PBEsol predicts that rock-salt SeSr has a melting point of 2337 K. Measurements on it find a melting point of 1873 K (phase diagram).
r²SCAN predicts that rock-salt CaS in Fm3̄m, No. 225 (at 0.5 GPa) has a melting point of 2809 K. In the lab, CaS (Fm-3m) at ambient pressure shows a melting point of 2450 °C (approximate value).
r²SCAN predicts that FeSi-type AlPt has a melting point of 1666 K. When it is measured, the melting point is 1827 K.
PBEsol gives rock-salt PbTe in Fm-3m (at 2 GPa) a melting point of 1209 K. In the lab, PbTe (Fm-3m) at ambient pressure shows a melting point of 1197 K (CRC Handbook value).
r²SCAN predicts that NaCl-type IRb has a melting point of 826.0 K. Experimentally, IRb (Fm-3m) has a melting point of 911 K.
PBEsol gives A7 Sb (at 1.5 GPa) a melting point of 744.2 K. Measurements on Sb (R-3m) at ambient pressure find a melting point of 630 °C (rounded to nearest 10 C).
r²SCAN gives rock-salt RbCl in Fm-3m a melting point of 904.9 K. Experimentally, it has a melting point of 715 °C.
r²SCAN gives Cu2O in Pn-3m (at 4 GPa) a melting point of 1079 K. In the lab, Cu2O (cuprite, Pn-3m) at ambient pressure shows a melting point of 1236 °C, or 1509 K.
r²SCAN predicts that matlockite ClFPb has a melting point of 820.5 K. When ClFPb (P4/nmm) is measured, the melting point is 874 K (ClFPb type).
r²SCAN predicts that matlockite-type BrFPb has a melting point of 732.5 K. As measured, it has a melting point of 834 K (PbFCl type).
r²SCAN predicts that wurtzite SZn in P6₃mc, No. 186 has a melting point of 1837 K. As measured, SZn (phase not stated) has a melting point of 1850 °C (Ag-activated scintillator).
PBEsol predicts that galena (PbS) in Fm-3m (at 2 GPa) has a melting point of 1487 K. In the lab, PbS (Fm-3m) shows a melting point of 1077 °C (stoichiometric composition, total vapour pressure 0.3 atm).
r²SCAN gives LiF in Fm-3m (at 5 GPa) a melting point of 1631 K. In the lab, LiF (Fm-3m) at ambient pressure shows a melting point of 848.2 °C (single crystal).
r²SCAN gives cubic Mg₂Sn (at 3 GPa) a melting point of 1103 K. Measurements on Mg2Sn (cubic, Fm-3m) at ambient pressure find a melting point of 1051 K.
r²SCAN predicts that B20 CoSi in P2₁3, No. 198 (at 4 GPa) has a melting point of 2073 K. In experiments on CoSi (B20, P213) at ambient pressure, the melting point is 1460 °C.
PBEsol predicts that CsCl-type YZn has a melting point of 1316 K, a Poisson's ratio (Hill average) of 0.277, a longitudinal speed of sound in a polycrystal of 4.360 km/s, a transverse speed of sound in a polycrystal of 2.420 km/s and an elastic Debye temperature of 287.3 K. Experiment gives it a melting point of 1378 K (differential thermal analysis) and a Debye temperature of 306.8 K (single crystal, from elastic constants, single-crystal elastic constants).
r²SCAN predicts that rhombohedral BiNaS₂ in R3̄m, No. 166 has a melting point of 1206 K.
PBEsol predicts that stannite Cu₂HgSe₄Sn has a melting point of 696.8 K. Experimentally, it has a melting point of 712 °C (congruent).
r²SCAN gives AgGaTe2 in I-42d a melting point of 943.0 K. In the lab, it shows a melting point of 999 K (simultaneous differential calorimetry and thermogravimetry).
r²SCAN predicts that wurtzite MgS in P6₃mc, No. 186 has a melting point of 1807 K. When MgS (Fm-3m) is measured, the melting point is 2226 °C.
PBEsol predicts that rock-salt SnTe (at 3 GPa) has a melting point of 976.7 K. When SnTe (Fm-3m) at ambient pressure is measured, the melting point is 1079 K.
r²SCAN predicts that Si has a melting point of 1781 K. Experimentally, it has a melting point of 1414 °C (single crystal, approximate).
r²SCAN gives matlockite-type BaFCl in P4/nmm a melting point of 1196 K. In the lab, it shows a melting point of 1281 K (PbFCl type).
r²SCAN predicts that rock-salt BrRb (at 1 GPa) has a melting point of 1028 K. Experimentally, BrRb (B1, Fm-3m) at ambient pressure has a melting point of 680 °C, or 953 K.